| formula | space group | case | functional | remark | result | lab value |
|---|---|---|---|---|---|---|
| Rh2SrSiGe | I4mm | - | PET-MAD-S 1.6 (machine-learned potential) | without LO-TO splitting | highest-frequency Γ mode without LO–TO splitting 357 1/cm | - |
| V6PdPtSi4 | Pm | -3% uniaxial strain along [010] | r2SCAN | - | longest Pd bond length in the first coordination shell 2.971 Å; average Poisson strain 1.645 % | - |
| zirconium disulphide | R-3m | - | SCAN+rVV10 | - | formation energy -1.84 eV/atom | ZrS2 (hexagonal, P-3m1): formation enthalpy = -577.4 kJ/mol (298 K) |
| C12H14Cl2N2O8 | P-1 | at 1.5 GPa | HSE06+D3 | - | computed band-gap energy 4.77 eV | - |
| Pd2RhFe | P4/mmm | - | PET-OMat-S (machine-learned potential) | - | K0 145 GPa | - |
| VTiHfS6 | P312 | - | vdW-DF-C09 | - | formation energy -1.51 eV/atom | - |
| ordered Hg0.25Cd0.75S | R3m | - | HSE06 | - | computed smallest valence-to-conduction band gap at the same k-point 1.527 eV | - |
| Fe2CaC2 | I4/mmm | at 2 GPa | MS0 | - | electronic density of states near the Fermi level (within about 0.2 eV) 0.506 states/eV per atom | - |
| Rh2Co | C2/m | +1.5% uniaxial strain along [010] | r2SCAN | - | total magnetic moment per atom 1.12 μB per atom | - |
| Zr8Cu4Zn3Hg | Immm | on the lattice of Zr8Au4Zn3Hg | PBEsol | - | computed band-gap energy 0.00 eV | - |
| ordered BaCoSi0.25Ge0.75 | I4mm | -1% biaxial strain in the (001) plane | r2SCAN | - | strain component in the direction normal to (001) 0.844 % | - |
| BAl3P3As | P3m1 | - | GFN1-xTB (tight binding) | - | elastic stiffness c44 30.37 GPa; Poisson's ratio (Voigt–Reuss–Hill average) 0.313; empirical-model Hv 5.459 GPa; polycrystalline P-wave velocity 6.864 km s⁻¹; polycrystalline transverse sound velocity 3.584 km s⁻¹; Debye temperature ΘD from the average sound velocity 446.2 K | - |
| RuAsSe | P21 | +2% biaxial strain in the (001) plane | PET-OMAD-S (machine-learned potential) | - | ΔE vs. the undeformed cell 13.36 meV atom⁻¹; mean in-plane stress σ∥ (positive = tensile) 5.949 GPa | - |
| Ag2AuTe2 | C2/m | - | HSE06 | - | electronic density of states near the Fermi level (within about 0.2 eV) 0.117 states/eV per atom | - |
| Pt3Fe5 | C2/m | - | PBEsol | - | formation energy -0.11 eV/atom | - |
| Cd3BaO4 | Cmmm | - | HSE06 | doubtful: it includes the strain energy of another functional's geometry | formation energy -1.36 eV/atom | - |
| Ba2ZnPBi | Cmc21 | on the lattice of Ba2ZnAsBi | PBEsol | - | avg. NN distance rNN 2.815 Å; mean bond length between the P site and its 2 nearest neighbours 2.449 Å | - |
| V2CrCN2 | Fmmm | +1% biaxial strain in the (001) plane | BEEF-vdW | - | electronic density of states near the Fermi level (within about 0.4 eV) 0.714 states/eV per atom; highest spin magnetic moment among all atomic sites 1.578 Bohr magnetons | - |
| Pt5Mn4 | I4/mmm | - | PBEsol+DMFT | - | highest long-lived on-site d-electron moment in the paramagnetic (PM) phase 3.802 Bohr magnetons; maximum instantaneous local moment of a d shell 3.925 Bohr magnetons | - |
| magnesium metagermanate | R-3 | R-3 order with 62% unlike pairs | SevenNet-0 (machine-learned potential) | - | formation energy -2.01 eV/atom | MgGeO3 (phase not stated): formation enthalpy = -1208.3 kJ/mol (298 K) |
| V3Cr | P4/nmm | - | SevenNet-l3i5 (machine-learned potential) | - | formation energy -0.05 eV/atom | - |
| CoEr2BaO5 | Immm | - | PBEsol | - | electronic density of states near the Fermi level (within about 0.2 eV) 1.163 states/eV per atom; spin polarisation near the Fermi level -93.21 %; highest spin magnetic moment among all atomic sites 2.754 Bohr magnetons | - |
| ordered Cs0.5K0.5MgSb0.75As0.25 | I4mm | - | PBEsol | - | elastic stiffness c13 12.48 GPa; elastic stiffness c33 23.46 GPa; elastic stiffness c44 7.88 GPa; Poisson's ratio (Voigt–Reuss–Hill average) 0.246; polycrystalline P-wave velocity 3.130 km s⁻¹; polycrystalline transverse sound velocity 1.816 km s⁻¹ | - |
| Al2Zn2N2SO | Pm | on the lattice of Zn2Ga2N2SO | MS1 | - | effective mass of electrons 0.26 m₀ | - |
| Ta4Au3Co | P-3m1 | - | OFR2 | - | electronic density of states near the Fermi level (within about 0.2 eV) 0.700 states/eV per atom | - |
| CoSbTe | Pmn21 | - | MACE-MPA-0 (machine-learned potential) | - | formation energy -0.23 eV/atom | - |
| Pd5Co | R32 | at 3 GPa | BLYP | - | total magnetic moment per atom 0.61 μB per atom | - |
| HoNaRb2F6 | I4/m | - | PBEsol | - | formation energy -3.28 eV/atom | - |
| C11H20As2O3 | P1 | - | DD-r²SCANH | - | computed smallest valence-to-conduction band gap at the same k-point 6.018 eV | - |
| C48H20Cl4 | P-1 | at 2 GPa | rVV10 | - | lowest optical-branch frequency at the BZ center (negative for an imaginary mode) 44.02 1/cm | - |
| silicon(IV) oxide | P212121 | -0.5% biaxial strain in the (001) plane | HSE06 | - | computed band-gap energy 7.42 eV | unstrained SiO2 (quartz, P3121): band gap = 9.0 eV (approximate) |
| Cs2O | Pnnm | - | r2SCAN | - | computed smallest valence-to-conduction band gap at the same k-point 1.549 eV | Cs2O (R-3m): smallest direct gap = 2.2 eV (powder, 4.2 K, optical absorption) |